DFT results

Q: What does r²SCAN+rVV10 give for trigonal CrLiSe2 (P-3m1)?
A: The volume per atom is 18.2 Å3/atom.

Task: estimate the r²SCAN+rVV10 result for monoclinic CsScS4H4 (C2/m).
Answer: volume per atom 19.5 Å3/atom

Q: What does r²SCANh give for rhombohedral CuBS2 (R-3m)?
A: The volume per atom is 12.4 Å3/atom.

Task: estimate the HSE06 result for tetragonal TiTl4O4 (I-4).
Answer: volume per atom 24.6 Å3/atom

Task: estimate the r²SCAN result for tetragonal AlLiSe2 (I-42d).
Answer: volume per atom 23.2 Å3/atom

Q: What does r²SCAN give for trigonal CaSnB2O6 (P-31c)?
A: The volume per atom is 11.1 Å3/atom.
Experimentally, CaSnB2O6 (R-3) has a volume of 10.96 Å³/atom (diffraction).

Q: What does r²SCAN give for trigonal La2O2Se (P-3m1)?
A: The volume per atom is 20.8 Å3/atom.
As measured, it has a volume of 20.44 Å³/atom (diffraction).

Q: What does r²SCAN give for BaBe4O5 (Fmm2)?
A: The volume per atom is 11.3 Å3/atom.